Computed values

At the PBEsol level, α-B6O ((0001) biaxial strain, ε∥ = -3%, ε⊥ = 0) shows an energy relative to the unstrained structure of 31.88 meV/atom and an average in-plane stress (tensile positive) of -24.34 GPa.
According to GLLB-SC, GaAs has a theoretical VBM–CBM gap of 0.9 eV. Experimentally, it has a band gap of 1.42 eV (300 K, bulk).
At the PBE level, NaLi3Br4 (Pm-3m) shows a polycrystalline transverse sound velocity of 2.095 km s⁻¹ and a θD^el of 244.2 K.
According to PET-OMat-S (machine-learned potential), Al2AsSb (P-4m2) (+1.2% strain applied along the [001] axis) has a directionally averaged lattice thermal conductivity κL at 300 K of 37.34 W/(m·K), a lattice thermal conductivity κ⊥ (normal to c) at 300 K of 39.11 W/(m·K), a lattice thermal conductivity parallel to c (300 K) of 33.80 W/(m·K) and a κl,avg (300 K, no isotope scattering) of 37.99 W/(m·K).
At the GW (G₀W₀@PBEsol) level, BaMg2Sb2 (P-3m1) shows a theoretical VBM–CBM gap of 1.4 eV.
According to PBEsol, B2 YAu (Pm-3m) has a volume per atom of 22 Å3/atom. Measurements on it find a volume of 22.54 Å³/atom (diffraction).
According to PBEsol, HfSiC2 (R3m) (-2% uniaxial strain along [0001]) has a second-order elastic constant C11 of 287.3 GPa, a second-order elastic constant C12 of 103.1 GPa, a second-order elastic constant C13 of 115.0 GPa, a second-order elastic constant C33 of 378.8 GPa and a second-order elastic constant C44 of -7.75 GPa.
At the PET-OMAD-S (machine-learned potential) level, CaPd2P2 (I4/mmm) shows a second-order elastic constant C44 of 58.74 GPa, a VRH Poisson's ratio of 0.311, a longitudinal sound velocity vl (polycrystalline) of 5.419 km s⁻¹, a polycrystalline transverse sound velocity of 2.838 km s⁻¹ and a θD^el of 372.9 K. Experiment gives CaPd2P2 (I4/mmm) a Debye temperature of 278 K (single crystal, calorimetric, relaxation calorimetry).